Calculated properties

| compound | space group | system | functional | bulk modulus [GPa] | experiment |
|---|---|---|---|---|---|
| As2 Ga3 Li1 Se2 | P-4m2 | - | PBEsol | 50 | - |
| Co2 Ir1 Ni2 Si10 | R3m | - | MACE-MPA-0 (machine-learned potential) | 180 | - |
| Cu1 Sr1 | P6<sub>3</sub>/mmc | - | PBEsol | 26 | - |
| As1 Ga1 H1 Rb1 | P6<sub>3</sub>mc | using the RbAlAsH cell parameters | HSE06 | 34 | - |
| F1 Mg1 P1 Sr1 | P4/nmm | - | r2SCAN+rVV10 | 59 | - |
| Al1 Cs1 Hg1 P2 | C2/m | - | PET-MAD-S 1.6 (machine-learned potential) | 26 | - |
| Sr4AuZn3 | Pmm2 | - | PET-MAD-S 1.6 (machine-learned potential) | 30 | - |
| LuAgO2 | P63/mmc | - | r2SCAN | 123 | - |
| Cu3 S1 Se1 Tl2 | R3m | - | PBEsol | 38 | - |
| Hf5 Ir1 | C2/m | - | PET-MAD-S 1.6 (machine-learned potential) | 109 | - |
| Pb3 Pd1 Sr1 | I4mm | - | HSE06 | 51 | - |
| Pb2CN2Cl2 | C2/m | - | PBEsol | 42 | - |
| Ag7 Cu1 | Fm-3m | - | SG4 | 121 | - |
| Ba2 S1 Se3 Zn2 | P1 | - | PET-OMat-S+D3(BJ) (machine-learned potential) | 26 | - |
| Hf4 Mo1 | R-3m | - | PET-OMat-S (machine-learned potential) | 113 | - |
| rhombohedral LaAlO3 | R-3c | - | PBEsol | 195 | bulk modulus 177 GPa (rhombohedral perovskite, XRD) |